When an ultrathin sheet of BNO2 [Pmm2, no. 25] (layer count 1) is calculated with HSE06@PBE, the theoretical minimum direct band gap is 2.434 eV.
When AlGaO3(0001) surface [R-3, no. 148] (thickness t = 17.7 Å) is calculated with HSE06@PBE, the theoretical minimum direct band gap is 5.603 eV. When AlGaO3 (alloy, R-3c) is measured, the band gap is 6.45 eV (film, XPS energy-loss onset).
When the (10-10) surface of wurtzite BP [P63mc] (5.5 Å film) is calculated with DFT (PBEsol), the theoretical minimum direct band gap is 1.608 eV. Measurements on BP (F-43m) find a smallest direct gap of 4.25 eV (film, photo- and electroreflectance).
When AlLi4O6Ta(0 1 0) surface [Amm2, no. 38] (thickness t = 5.2 Å) is calculated with HSE06@PBE, the theoretical minimum direct band gap is 5.299 eV.
When the (100) surface of α-As2Te3 [C2/m] (20.9 Å film) is calculated with HSE06@PBE, the theoretical minimum direct band gap is 0.954 eV. Measurements on bulk As2Te3 (C2/m) find a band gap of 1.0 eV (298 K).
When vacancy-ordered double perovskite cesium hexabromostannate(1 1 1) surface [Fm-3m, no. 225] (thickness t = 18.7 Å) is calculated with DFT (PBEsol), the theoretical minimum direct band gap is 1.435 eV.
We ran HSE06@PBE on InSSbTe2 [R3m, no. 160] and found that its theoretical minimum direct band gap is 1.318 eV.
We ran PBE+D3 on zinc silicon nitride [R3m, no. 160] and found that its theoretical minimum direct band gap is 0.593 eV.
We ran PBE0@PBE on ferroelectric sodium nitrite(0 1 0) surface (thickness t = 8.1 Å) and found that its theoretical minimum direct band gap is 4.570 eV. As measured, bulk NaNO2 (Imm2) has an optical gap of 3.14 eV (single crystal, 298 K, approximate, optical absorption edge).
We ran DFT (PBE) on the (110) surface of stishovite (SiO2) [P42/mnm] (9.0 Å film) and found that its theoretical minimum direct band gap is 3.487 eV. Experiment gives bulk SiO2 (P42/mnm) an optical gap of 8.75 eV (single crystal, 290 K, optical absorption threshold).
We ran HSE06@PBE on Ga5P4Sb(1 0 0) surface [Imm2, no. 44] (thickness t = 8.0 Å) and found that its theoretical minimum direct band gap is 1.789 eV.
We ran HSE03 on cuprite cuprous oxide(1 1 1) surface (thickness t = 10.0 Å) and found that its theoretical minimum direct band gap is 1.583 eV. As measured, bulk Cu2O (cuprite, Pn-3m) has a band gap of 2.17 eV (single crystal, 1.2 K, optical absorption).